First-principles data

## CdZn$_2$Te$_3$ (C222$_1$)
bond-order (force field) results
lowest optical phonon at the zone centre (negative if imaginary): 61.98 cm⁻¹

## CsLiCrO$_4$ (F-43m), +3% biaxial strain in the (111) plane
AM05 results
remark: doubtful
hole mass (harmonic mean over directions): 2.756 m_e

## Ni$_3$Pd (Fm-3m)
PET-OMat-S (machine-learned potential) results
volume: 12.1 Å³/atom

## Ge$_5$Si$_2$C$_3$ (Cm)
DFT (r2SCAN) results
density of states within about 0.2 eV of the Fermi level: 0.224 states/eV per atom

## CoNiO2 (P2/m), +2.4% biaxial strain in the (001) plane
DFT (LDA) results
longest distance from Co to its first shell of neighbours: 2.089 Å
strain normal to the (001) plane: -2.021 %

## W$_2$MoO$_9$ (Cmmm)
DFT-PBEsol results
lattice constant a: 7.407 Å
lattice constant b: 12.80 Å
lattice constant c: 3.803 Å
density: 5.598 g/cm³
mean distance to the nearest neighbour: 1.901 Å
shortest distance from Mo to its first shell of neighbours: 1.897 Å

## YInAlN$_3$ (P-3m1), P-3m1 order with 33% unlike pairs
DFT-PBE results
electron effective mass: 0.43 m_e

## Be (P6$_3$/mmc)
DFT-PBEsol results
lowest optical phonon at the zone centre (negative if imaginary): 473.3 cm⁻¹

## AgCuAl (I4mm), at 16 GPa
PET-OMat-S (machine-learned potential) results
volume: 13.1 Å³/atom

## Ge$_2$BiIn$_3$Se$_8$ (C222)
DFT-PBE results
density: 5.969 g/cm³
mean distance to the nearest neighbour: 2.708 Å
lattice constant a: 8.196 Å
lattice constant b: 11.02 Å
lattice constant c: 8.195 Å
mean distance from the In site to its 6 nearest neighbours: 2.827 Å

## Hf$_2$CoNi$_2$Si$_4$ (Imm2)
DFT-PBE results
volume: 15.6 Å³/atom

## Ba$_4$CaZr$_5$O$_{15}$ (Cmmm), -2% uniaxial strain along [001]
PET-OMat-S (machine-learned potential) results
energy relative to the unstrained cell: 5.160 meV/atom
uniaxial stress, positive in tension: -5.655 GPa

## ordered Ga$_{0.5}$Al$_{0.5}$N (P3m1), P3m1 order with 33% unlike pairs
DFT-PBE results
lattice constant a: 3.172 Å
lattice constant c: 15.42 Å
density: 4.624 g/cm³
mean distance to the nearest neighbour: 1.924 Å

## Fe$_2$Co$_2$BC (Pm), -1.5% uniaxial strain along [100]
DFT-PBEsol results
density of states within about 0.2 eV of the Fermi level: 0.845 states/eV per atom
spin polarisation near the Fermi level: -55.24 %
largest spin moment on one atom: 1.731 μB
energy relative to the unstrained cell: 1.014 meV/atom
uniaxial stress, positive in tension: -2.398 GPa

## ordered Zr$_{0.5}$Ti$_{0.5}$O$_2$ (I-4m2)
DFT (LDA) results
lattice constant a: 3.860 Å
lattice constant c: 10.07 Å
density: 4.493 g/cm³
mean distance to the nearest neighbour: 1.965 Å
shortest distance from Ti to its first shell of neighbours: 1.950 Å
longest distance from Ti to its first shell of neighbours: 1.963 Å
lab value: Zr0.5Ti0.5O2 (orthorhombic, Pbcn): density 5.15 g/cm³ (theoretical density from unit cell)

## fluorite-type CoSi$_2$ (Fm-3m)
DFT (r2SCAN) results
volume: 12.5 Å³/atom
lab value: volume 12.87 Å³/atom (diffraction)

## WZ InP
DFT-PBEsol results
elastic constant C33: 130.1 GPa
elastic constant C44: 26.53 GPa

## Ga$_2$ScAlO$_6$ (P1), +1.5% biaxial strain in the (100) plane
DFT (LDA) results
hole mass (harmonic mean over directions): 3.372 m_e

## NiCu (Pmmn), -0.75% biaxial strain in the (001) plane
DFT-PBEsol results
lattice constant a: 2.462 Å
lattice constant b: 4.047 Å
lattice constant c: 4.335 Å
density: 9.400 g/cm³
mean distance to the nearest neighbour: 2.460 Å
shortest distance from Ni to its first shell of neighbours: 2.458 Å

## rutile MgF2 (P42/mnm)
hybrid DFT (HSE06) results
computed band gap: 9.09 eV
lab value: band gap 12.4 eV (reflectance)

## In$_5$GaAs$_6$ (Cm), +4.5% shear strain between [001] and [010]
HSEsol results
remark: doubtful: the gap is so narrow that the bands may be crossed or inverted
computed smallest direct gap: 0.119 eV

## Mo$_3$S$_4$Se$_2$ (P3m1), on the lattice of Hf3S4Se2
DFT (LDA) results
remark: doubtful
density of states within about 0.2 eV of the Fermi level: 0.567 states/eV per atom

## TiTa$_3$N$_4$ (R-3m), at 2 GPa
DFT-PBE results
volume: 10.4 Å³/atom

## TiNbSi$_4$ (F222), +1.5% uniaxial strain along [001], other dimensions held
DFT-PBEsol results
remark: doubtful
energy relative to the unstrained cell: 4.230 meV/atom